Li4MnW3O12 (P2) | r2SCAN+U | atomic volume 11.0 A^3/atom
Zr7WN8 (Fm-3m) | r2SCAN+rVV10 | atomic volume 11.7 A^3/atom
Co₄Al₃Si (P4/mmm) | DFT (r2SCAN) | atomic volume 11.1 A^3/atom
Mn₂Ga₂S₅ (P3̄m1) | r2SCAN+U+rVV10 | atomic volume 20.0 A^3/atom
Bi₂MoO₆ (Pca2₁) | r2SCAN+rVV10 | atomic volume 13.5 A^3/atom [measured: volume 13.62 Å³/atom (diffraction)]
Na2O2 (P-62m) | r2SCAN+rVV10 | atomic volume 12.0 A^3/atom [measured: volume 12.40 Å³/atom (diffraction)]
Li₄F₃ (P4/nmm) | DFT (r2SCAN) | atomic volume 10.9 A^3/atom
YInSe₃ (R3m) | r2SCAN+D4 | atomic volume 28.9 A^3/atom
La₂Rh₂In (P4/mbm) | DFT (r2SCAN) | atomic volume 23.4 A^3/atom
TcAl2 (Cmcm) | DFT (r2SCAN) | atomic volume 14.3 A^3/atom
CsHg3 (P63/mmc) | r2SCAN+rVV10 | atomic volume 34.7 A^3/atom
fluorite calcium fluoride | DFT (r2SCAN) | atomic volume 13.4 A^3/atom [measured: volume 13.59 Å³/atom (diffraction)]
Cu₈Mg₁₆In₇MoSe₃₂ (P1) | r2SCAN+rVV10 | atomic volume 25.0 A^3/atom
In₂V₂O₇ (C2/m) | r2SCAN+U | atomic volume 13.3 A^3/atom
BiAuCl₆ (P1̄) | r2SCAN+rVV10 | atomic volume 26.4 A^3/atom [measured: volume 27.10 Å³/atom (diffraction)]
Li2TiN2 (P-3m1) | DFT (r2SCAN) | atomic volume 8.8 A^3/atom
ScTe₅ (Cmcm) | r2SCAN+rVV10 | atomic volume 33.5 A^3/atom
Li₄Hf₃S₈ (R3̄m) | r2SCAN+rVV10 | atomic volume 18.4 A^3/atom
LiRh2Zn3 (Cmmm) | r2SCAN+rVV10 | atomic volume 13.2 A^3/atom
RuNbO₄ (C2/m) | DFT (r2SCAN) | atomic volume 11.2 A^3/atom
Ba₃BiO (Pm3̄m) | r2SCAN+rVV10 | atomic volume 31.7 A^3/atom
BABF (P6₃/m) | DFT (r2SCAN) | atomic volume 12.1 A^3/atom [measured: volume 12.12 Å³/atom (diffraction)]
rutile-type rhodium dioxide | DFT (r2SCAN) | atomic volume 10.4 A^3/atom
orthorhombic LaTiO3 (Pnma) | r2SCAN+rVV10 | atomic volume 12.3 A^3/atom [measured: volume 12.52 Å³/atom (diffraction)]
cadmium orthogermanate (Pnma) | DFT (r2SCAN) | atomic volume 16.3 A^3/atom
caesium cadmium bromide (Pnma) | r2SCAN+rVV10 | atomic volume 33.2 A^3/atom [measured: CsCdBr3 (P63mc): volume 34.87 Å³/atom (293 K, diffraction)]
Nb₃Al₂O (P4₁32) | DFT (r2SCAN) | atomic volume 14.5 A^3/atom
FeCo₄Ni₈ (I4/m) | DFT (r2SCAN) | atomic volume 10.7 A^3/atom
V₆C₅ (P3₁12) | DFT (PBEsol) | atomic volume 9.5 A^3/atom [measured: volume 9.79 Å³/atom (diffraction)]
KBeAsO4 (I-4) | DFT (r2SCAN) | atomic volume 13.9 A^3/atom
Y₁₂Zr₁₂ON₁₈ (P1), no spin | DFT (r2SCAN) | atomic volume 15.0 A^3/atom
Rh3AsSe7 (R3) | r2SCAN+rVV10 | atomic volume 19.3 A^3/atom